Calculated properties

PET-OMat-S (machine-learned potential) predicts that Co2Cu3Ni3 (Pm) has a V/N of 11 A^3/atom.

GGA-PBEsol gives In4Al2NAs5 (P3m1) (under an applied pressure of 3 GPa) a V/N of 23 A^3/atom.

MACE-MPA-0 (machine-learned potential) predicts that Ru5Pt2Si2Ge2 (P3m1) (under an applied pressure of 10 GPa) has a V/N of 14 A^3/atom.

r²SCAN gives Al2B3As3Sb2 (Imm2) ([010] axis strained uniaxially by +3%) a V/N of 19 A^3/atom.

GGA-PBEsol predicts that Cu2CdSiS4 (Pmn21) (under an applied pressure of 7.5 GPa) has a V/N of 17 A^3/atom. Experimentally, Cu2CdSiS4 (Pmn21) at ambient pressure has a volume of 19.24 Å³/atom (diffraction).

HSE06 gives Ba2Pt2Pd2As3 (I-4m2) a V/N of 22 A^3/atom.

LAK predicts that delta-AuSn (P63/mmc) (-0.75% uniaxial strain along [0001]) has a V/N of 25 A^3/atom. Experiment gives unstrained AuSn (P63/mmc) a volume of 22.35 Å³/atom (diffraction).

rev-vdW-DF2 predicts that MnS6F2 (C2/m) (no spin) has a V/N of 17 A^3/atom.

rev-vdW-DF2 gives zirconium ditelluride (Pa-3) a V/N of 30 A^3/atom.

PET-OMAD-S (machine-learned potential) gives Ti2PdNi3Al2 (P3m1) ([1-100] axis strained uniaxially by +1%) a V/N of 14 A^3/atom.

r²SCAN predicts that In4SnC2Se (P-6m2) has a V/N of 19 A^3/atom.

rev-vdW-DF2 predicts that H4GeNI3 (R3) (remark: doubtful: it relaxed to a cell whose proportions differ from the given one's by over 8%) has a V/N of 23 A^3/atom.

rVV10 predicts that UNi2Ge2 (I4/mmm) has a V/N of 17 A^3/atom. In the lab, UNi2Ge2 (I4/mmm) shows a volume of 15.96 Å³/atom (diffraction).

GGA-PBEsol gives Hf2V7C6 (P1) a V/N of 11 A^3/atom.

GGA-PBEsol gives K2AlGaS4 (C2) a V/N of 30 A^3/atom.

GGA-PBEsol gives CuInSeS (P-4) a V/N of 22 A^3/atom.

r²SCAN predicts that ordered PbTe0.5S0.5 (P4/mmm) has a V/N of 31 A^3/atom.

BLYP predicts that Mg3HfAu4 (P4/mmm) has a V/N of 19 A^3/atom.

r2SCAN+rVV10 predicts that Ti3Mg (Pm-3m) has a V/N of 18 A^3/atom.

r²SCAN gives TaCo6Ti5 (Cmmm) a V/N of 14 A^3/atom.

EAM (force field) predicts that Fe3CoNi4 (P4/mmm) has a V/N of 11 A^3/atom.

r²SCAN gives WCo7 (Fm-3m) (under biaxial strain of +1% in the (001) plane) a V/N of 11 A^3/atom.

GGA-PBEsol gives PbHgSe2 (Pnma) a V/N of 27 A^3/atom.

MACE-MPA-0 (machine-learned potential) predicts that Hg6SSeTe4 (P3m1) has a V/N of 34 A^3/atom.